According to optB88-vdW, K2BaTa2O7 (space group I4/mmm, no. 139) has a theoretical minimum direct band gap of 2.557 eV. According to HSE06, Na2TaBiO6 (space group R3, no. 146) has a theoretical minimum direct band gap of 3.076 eV. According to B3PW91, ordered Cd0.25Zn0.75S0.75Se0.25 (space group R3m, no. 160) (+4.5% shear strain between [0001] and [11-20]) has a theoretical minimum direct band gap of 2.623 eV. In the lab, unstrained LiZnAs (F-43m) shows a band gap of 1.51 eV (300 K, optical absorption edge). At the M11 level, Nowotny–Juza lithium zinc arsenide (+1% uniaxial strain along [110]) shows a theoretical minimum direct band gap of 5.790 eV. According to HSE06, Rb2AuCl (space group Cmcm, no. 63) (+2.4% uniaxial strain along [010], other dimensions held) has a theoretical minimum direct band gap of 0.721 eV, an energy difference ΔE with respect to the unstrained lattice of 1.516 meV per atom and an applied uniaxial stress (σ > 0 for tension) of 0.505 GPa. At the Hartree-Fock level, GaAl5P5As (space group Cm, no. 8) (at 2 GPa) shows a theoretical minimum direct band gap of 8.111 eV. Experiment gives MgNb2O6 (Pbcn) an optical gap of 4.2 eV (single crystal, 15 K, optical absorption edge). At the HISS+SOC level, MgNb2O6 (space group C2/m) shows a theoretical minimum direct band gap of 6.497 eV and a mh* (harmonic average over directions) of 2.338 m_0. In the lab, SrTiO3 (cubic perovskite) shows a smallest direct gap of 3.75 eV (Γ-Γ). According to DD-RSH-CAM, strontium titanate (SrTiO3) (space group R3c, no. 161) has a theoretical minimum direct band gap of 4.717 eV.